Computed values

Within PET-OMat-S (machine-learned potential), Nb2TaMo3 (space group P4mm) is found to have a lowest optical phonon at the zone centre (negative if imaginary) of 74.17 cm⁻¹.

Within PBEsol, TiMo3Si2C6 (space group P3m1) (+1.5% uniaxial strain along [0001], other dimensions held) is found to have a lowest optical phonon at the zone centre (negative if imaginary) of 45.69 cm⁻¹.

Within r2SCAN, Ag1 Ca1 O4 Sb1 (space group I-4, No. 82) (lattice parameters set to CaAgAsO4 values) is found to have a lowest optical phonon at the zone centre (negative if imaginary) of 53.19 cm⁻¹, a mean electronic relative permittivity of 3.275 and a long-wavelength refractive index (mean over directions) of 1.810.

Within r2SCAN, 2H-YCuO2 (-0.5% isotropic strain within the (0001) plane) is found to have a lowest optical phonon at the zone centre (negative if imaginary) of 38.65 cm⁻¹, a mean electronic relative permittivity of 4.647, a long-wavelength refractive index (mean over directions) of 2.156 and a birefringence (extraordinary less ordinary index) of -0.154.

Within PBEsol, Ga2 Ru1 (space group Fddd, No. 70) is found to have a lowest optical phonon at the zone centre (negative if imaginary) of 79.03 cm⁻¹, a mean lattice thermal conductivity at 300 K of 7.980 W/(m K) and a mean lattice thermal conductivity at 300 K with a single isotope of each element of 8.220 W/(m K). In the lab, Ga2 Ru1 (Fddd) shows a thermal conductivity of 7 W/(m K) (polycrystal, 95% dense, 295 K, laser flash).

Within PET-MAD-S 1.6 (machine-learned potential), Au1 Cu1 F6 (space group R-3, No. 148) is found to have a lowest optical phonon at the zone centre (negative if imaginary) of 90.92 cm⁻¹.

SrCaO2 (space group R-3m) was studied in vdW-DF-C09, where its lowest optical phonon at the zone centre (negative if imaginary) equals 148.6 cm⁻¹.

Ag2 O6 Te1 Zn2 (space group C2/m, No. 12) was studied in r2SCAN, where its lowest optical phonon at the zone centre (negative if imaginary) equals 57.30 cm⁻¹.

Within PBEsol, ordered Ag2Si0.5Ge0.5O3 (space group Cm, No. 8) is found to have a lowest optical phonon at the zone centre (negative if imaginary) of -32.42 cm⁻¹.

HfTiInN (space group P-3m1) was studied in PBEsol, where its lowest optical phonon at the zone centre (negative if imaginary) equals 62.61 cm⁻¹, its resistivity from phonons at 300 K (in the basal plane) equals 25.77 μΩ cm, its resistivity from phonons at 300 K (along c) equals 60.17 μΩ cm, its electron-phonon coupling constant λ equals 0.356 and its electrons' mean free path at 300 K equals 8.321 nm.

Hf1 S3 (space group P2_1/m, No. 11) (uniaxial [010] strain of +1.5%) was studied in HSE06+D3, where its lowest optical phonon at the zone centre (negative if imaginary) equals 70.25 cm⁻¹.

Cs2 F6 Ga1 Na1 (space group Fm-3m, No. 225) was studied in vdW-DF-cx, where its lowest optical phonon at the zone centre (negative if imaginary) equals 79.79 cm⁻¹.

Rb4HCl2Br (space group P2/m) (+0.5% uniaxial strain along [100]) was studied in PBEsol, where its lowest optical phonon at the zone centre (negative if imaginary) equals 35.96 cm⁻¹.

In1 O2 V1 (space group R-3m, No. 166) was studied in r2SCAN, where its lowest optical phonon at the zone centre (negative if imaginary) equals 62.16 cm⁻¹.

Sr2MnO2F2 (space group I4/mmm) was studied in r2SCAN (remark: not the ground state; doubtful: the run may have ended in a false, metastable or unconverged electronic or spin state), where its lowest optical phonon at the zone centre (negative if imaginary) equals 122.6 cm⁻¹.

Within HSE06, Nb1 Pt4 W3 (space group I4/mmm, No. 139) is found to have a lowest optical phonon at the zone centre (negative if imaginary) of 69.66 cm⁻¹.

Within r2SCAN, As1 Ba1 O6 Sb1 (space group P312, No. 149) (pressure: 8 GPa) is found to have a lowest optical phonon at the zone centre (negative if imaginary) of 113.6 cm⁻¹.

Mo2CuRh (space group P4/mmm) was studied in PBEsol, where its lowest optical phonon at the zone centre (negative if imaginary) equals 151.6 cm⁻¹, its resistivity from phonons at 300 K (in the basal plane) equals 29.33 μΩ cm, its resistivity from phonons at 300 K (along c) equals 31.80 μΩ cm, its electron-phonon coupling constant λ equals 1.122 and its electrons' mean free path at 300 K equals 2.906 nm.

Within r2SCAN, Ga1 Mg4 Nb1 O8 (space group F-43m, No. 216) is found to have a lowest optical phonon at the zone centre (negative if imaginary) of 157.9 cm⁻¹, a mean lattice thermal conductivity at 300 K of 16.26 W/(m K) and a mean lattice thermal conductivity at 300 K with a single isotope of each element of 16.43 W/(m K).

ordered Sr0.5Ca0.5S (space group R-3m, No. 166) was studied in PBEsol, where its lowest optical phonon at the zone centre (negative if imaginary) equals 131.0 cm⁻¹, its mean electronic relative permittivity equals 5.051, its mean linear thermal expansion coefficient at 300 K equals 13.31 10⁻⁶/K, its thermal expansion coefficient across the c axis at 300 K equals 13.57 10⁻⁶/K, its thermal expansion coefficient along the c axis at 300 K equals 12.79 10⁻⁶/K and its mean Grüneisen parameter at 300 K equals 1.440.

Fe3 Ge1 Ni4 (space group P4/mmm, No. 123) (pressure: 8 GPa) was studied in r2SCAN, where its lowest optical phonon at the zone centre (negative if imaginary) equals 140.3 cm⁻¹.

Ge1 O4 Zn2 (space group Imma, No. 74) was studied in PBEsol, where its lowest optical phonon at the zone centre (negative if imaginary) equals 90.29 cm⁻¹.

Within r2SCAN, BaMgNa2V2O8 (space group P-3) is found to have a lowest optical phonon at the zone centre (negative if imaginary) of 66.85 cm⁻¹.

Ga1 K1 O2 (space group Pna2_1, No. 33) (lattice parameters set to KAlO2 values) was studied in r2SCAN, where its lowest optical phonon at the zone centre (negative if imaginary) equals 49.53 cm⁻¹.

Within HISS, Heusler Co2MnGa (remark: doubtful) is found to have a lowest optical phonon at the zone centre (negative if imaginary) of 174.2 cm⁻¹.

As2 Ba3 (space group P-3m1, No. 164) was studied in r2SCAN, where its lowest optical phonon at the zone centre (negative if imaginary) equals 67.03 cm⁻¹.

Within PET-OMat-S (machine-learned potential), As2 K3 Na6 P1 (space group Immm, No. 71) (under biaxial strain of +3% in the (010) plane, other dimensions fixed) is found to have a lowest optical phonon at the zone centre (negative if imaginary) of 20.72 cm⁻¹.

Mg1 N2 V1 (space group R-3m, No. 166) was studied in PET-OMAD-S (machine-learned potential), where its lowest optical phonon at the zone centre (negative if imaginary) equals 215.5 cm⁻¹.

Mg1 Mo1 O6 Te1 (space group P312, No. 149) was studied in HSEsol, where its lowest optical phonon at the zone centre (negative if imaginary) equals -232.1 cm⁻¹.

Ga1 K2 O4 Y1 (space group P2/m, No. 10) (lattice parameters set to K2GaInO4 values) was studied in HSE06, where its lowest optical phonon at the zone centre (negative if imaginary) equals 105.0 cm⁻¹.

wurtzite GaAs (space group P63mc) was studied in Tersoff (force field), where its lowest optical phonon at the zone centre (negative if imaginary) equals 95.74 cm⁻¹.

Within PBEsol, Cu1 Ti3 (space group Pm-3n, No. 223) is found to have a lowest optical phonon at the zone centre (negative if imaginary) of 131.7 cm⁻¹, an electron-phonon coupling constant λ of 0.620 and an electrons' mean free path at 300 K of 2.356 nm.